{"formula": "zinc-blende cadmium selenide", "sg": "F-43m", "case": "under biaxial strain of -1% in the (110) plane", "xc": "DFT (LDA)", "theoretical lowest direct band-gap energy E_dir [eV]": 0.387, "expt.": "unstrained CdSe (sphalerite, F-43m): band gap 1.7 eV (300 K, direct)"}
{"formula": "L12 SnNi3", "case": "under biaxial strain of -1.5% in the (001) plane", "xc": "HSE12", "remark": "without LO-TO splitting", "ω_max(Γ) [cm⁻¹]": 271}
{"formula": "HfMgN2", "sg": "Pnma", "xc": "DFT (r2SCAN)", "remark": "without LO-TO splitting", "ω_max(Γ) [cm⁻¹]": 751}
{"formula": "Be2Zn3CdSe2S2Te2", "sg": "P1", "xc": "DFT (PBEsol)", "total (electronic + ionic) dielectric constant": 10}
{"formula": "HfPdNiAl", "sg": "F-43m", "xc": "SevenNet-l3i5 (machine-learned potential)", "wavenumber of the lowest-lying optical phonon at the Brillouin zone centre (negative if imaginary) [cm⁻¹]": 31.83}
{"formula": "Th2NAsO", "sg": "P3m1", "case": "under biaxial strain of +0.5% in the (0001) plane", "xc": "PBE0", "theoretical energy gap [eV]": 2.2}
{"formula": "dicobalt silicide", "sg": "Fm-3m", "case": "under biaxial strain of -1% in the (001) plane", "xc": "DFT (r2SCAN)", "remark": "without LO-TO splitting", "ω_max(Γ) [cm⁻¹]": 441}
{"formula": "PbFCl-type BaFI", "xc": "DFT (PBEsol)", "E_f [eV per atom]": -3.0}
{"formula": "Mo2CaSrO8", "sg": "I-4", "xc": "DFT (LDA)", "transverse elastic wave velocity in the polycrystal [km s⁻¹]": 2.766, "elastic Debye temperature θ_D [K]": 392.6}
{"formula": "InTiAg2O4", "sg": "C2/m", "xc": "hybrid DFT (HSE06)", "remark": "not the ground state", "volume per atom [Å³ per atom]": 14}
{"formula": "AlMg3Ca2", "sg": "R-3m", "xc": "AM05", "remark": "without LO-TO splitting", "ω_max(Γ) [cm⁻¹]": 336}
{"formula": "tin(II) sulfide", "sg": "P63mc", "xc": "rVV10", "wavenumber of the lowest-lying optical phonon at the Brillouin zone centre (negative if imaginary) [cm⁻¹]": 23.89}
{"formula": "ordered Rb0.5Li0.5Cl", "sg": "P4/nmm", "case": "uniaxial strain ∥ [001]: +1.6%", "xc": "DFT (PBEsol)", "theoretical energy gap [eV]": 4.7}
{"formula": "AlGaIn6As8", "sg": "R3m", "xc": "DFT (r2SCAN)", "E_f [eV per atom]": -0.4}
{"formula": "ZnAuLaCa", "sg": "F-43m", "xc": "AM05", "wavenumber of the lowest-lying optical phonon at the Brillouin zone centre (negative if imaginary) [cm⁻¹]": 64.75}
{"formula": "MoMgN2", "sg": "P63/mmc", "case": "12 GPa", "xc": "DFT (r2SCAN)", "B_0 [GPa]": 317}
{"formula": "ordered NbS1.25Se0.75", "sg": "P3m1", "xc": "rVV10", "wavenumber of the lowest-lying optical phonon at the Brillouin zone centre (negative if imaginary) [cm⁻¹]": 10.45}
{"formula": "TlSbF4", "sg": "C2", "case": "under biaxial strain of -2% in the (001) plane", "xc": "hybrid DFT (HSE06)", "theoretical energy gap [eV]": 5.4}
{"formula": "Al2In2PAs3", "sg": "P3m1", "xc": "BLYP", "theoretical energy gap [eV]": 0.2}
{"formula": "Al5N2As3", "sg": "Cm", "xc": "PET-OMAD-S (machine-learned potential)", "B_0 [GPa]": 98}
{"formula": "PdIrSc2", "sg": "Cmmm", "xc": "TM", "near-Fermi-level density of states (DOS, window half-width ≈ 0.4 eV) [states/eV per atom]": 0.550}
{"formula": "zinc molybdate", "sg": "P2/c", "xc": "PET-MAD-S 1.6 (machine-learned potential)", "volume per atom [Å³ per atom]": 11, "expt.": "ZnMoO4 (P-1): volume 14.27 Å³/atom (diffraction)"}
{"formula": "Ga3AlAg6Sr2", "sg": "P-6m2", "xc": "DFT (r2SCAN)", "remark": "without LO-TO splitting", "ω_max(Γ) [cm⁻¹]": 266}
{"formula": "ordered Ga0.25Al0.75N", "sg": "P-43m", "xc": "DFT (PBEsol)", "wavenumber of the lowest-lying optical phonon at the Brillouin zone centre (negative if imaginary) [cm⁻¹]": 242.7, "average lattice thermal conductivity at 300 K [W m-1 K-1]": 116.8, "κ_l,avg (300 K, no isotope scattering) [W m-1 K-1]": 122.6}